Crystal; Space group; Case; observed; Functional; Remark; Result
GaSe; -; atomically thin sheet, two layers, turned 180°, Se over Se; -; PBEsol+D3(BJ); -; EA 4.00 eV
InTe; -; atomically thin sheet, two layers, turned 180°, Te over a hollow; -; r2SCAN+rVV10; -; EA 3.94 eV
MoWSi2C4; P3m1, no. 156; 2 + 2 superlattice; -; DFT-LDA; -; formation energy from the elements 0.29 eV atom⁻¹
InGaAlAs3; Pc, no. 7; 2 + 2 superlattice; -; LAK; doubtful: it includes the strain energy of another functional's geometry; formation energy from the elements -0.48 eV atom⁻¹
CoNiAl2; P4/mmm, no. 123; -; -; DFT-LDA; -; "density of states within about 0.4 eV of the Fermi energy 0.568 states/eV per atom; spin polarisation in the vicinity of the Fermi level 0.20 %; highest spin moment of any atom 0.373 μ_B"
CoNiPtCu3; P3m1, no. 156; 2 + 2 superlattice; -; WC; -; "density of states within about 0.4 eV of the Fermi energy 0.955 states/eV per atom; spin polarisation in the vicinity of the Fermi level -15.63 %; highest spin moment of any atom 1.765 μ_B"
Ti2NbVSi3Pd; Pmmm, no. 47; 2 + 2 superlattice; -; GGA-PBEsol; -; "mass density 6.329 g cm⁻³; mean distance to the closest neighbouring atom 2.574 Å; lattice constant a 3.453 Å; unit cell dimension b 4.132 Å; unit-cell edge length c 15.82 Å; average distance from V to its 12 nearest neighbors 2.701 Å"
cubic AlLaO3; -; -; La2Al2O6 (R-3c): formation enthalpy = -3588 kJ/mol, or -3.7185 eV/atom (298 K); PBEsol+D3(BJ); -; formation energy from the elements -3.54 eV atom⁻¹
TaP2; I4/mmm, no. 139; -; -; PET-OMAD-S (machine-learned potential); -; formation energy from the elements -0.65 eV atom⁻¹
Mn2CoNiSi2; P-6m2; 1 + 1 superlattice; -; RPBE; -; "density of states within about 0.4 eV of the Fermi energy 0.717 states/eV per atom; spin polarisation in the vicinity of the Fermi level -17.46 %; highest spin moment of any atom 2.092 μ_B"
CrSe2; -; atomically thin sheet, two layers, turned 180°, Se over Se; -; rVV10; -; magnetic moment 0.71 μ_B/atom
Be2YNbSiGe; P3m1; 1 + 1 superlattice; -; WC; doubtful: it includes the strain energy of another functional's geometry; formation energy from the elements -0.56 eV atom⁻¹
In6As4SbP; P3m1, no. 156; 2 + 2 superlattice; -; GGA-PBEsol; -; "mass density 5.486 g cm⁻³; mean distance to the closest neighbouring atom 2.630 Å; lattice constant a 4.333 Å; unit-cell edge length c 42.49 Å; average distance from Sb to its 4 nearest neighbors 2.760 Å; average distance from P to its 4 nearest neighbors 2.599 Å"
Zr2MoWGe4Si4; Pmm2, no. 25; 1 + 1 superlattice; -; GGA-PBE; -; cell volume per atom 15.9 Å^3/atom
α-Ta; -; -; volume = 18.01 Å³/atom (diffraction); PET-MAD-S 1.6 (machine-learned potential); -; cell volume per atom 18.1 Å^3/atom
NbMoAs2; P21/m, no. 11; -; -; GGA-PBE; -; cell volume per atom 17.3 Å^3/atom